Computed values

GGA-PBE gives Ruddlesden-Popper Sr2HfO4 (space group I4/mmm) (uniaxial [100] strain of -1%) an energy relative to the unstrained structure of 1.252 meV atom⁻¹ and a σ_uniaxial (tensile > 0) of -2.460 GPa. HSE06@PBE predicts that Cd2SeTe (space group P3m1) has a calculated E_gap of 0.85 eV. GW (G0W0 from PBE) predicts that LaAsO4 (space group I41/amd) has a calculated lowest direct bandgap of 6.660 eV. PET-OMat-S+D3(BJ) (machine-learned potential) gives hafnium chloride (HfCl4) (space group P2/c) (+0.75% biaxial strain parallel to (001)) a volume of 27.7 Å^3/atom. Measurements on unstrained HfCl4 (P2/c) find a volume of 27.35 Å³/atom (diffraction). revPBE gives strontium zirconium hafnium oxide (Sr2ZrHfO6) (space group P4/mmm) (external pressure of 4 GPa) a CBM effective mass of 0.50 m0. rSCAN gives GeAs2STe3 (space group Imm2) a volume of 27.4 Å^3/atom. GGA-PBE predicts that intermetallic HfFe6Ga6 (space group Immm) has a volume of 13.8 Å^3/atom. SCAN gives ScPb2SbO6 (space group P4/mmm) (uniaxial [110] strain of -2%) a calculated lowest direct bandgap of 2.476 eV.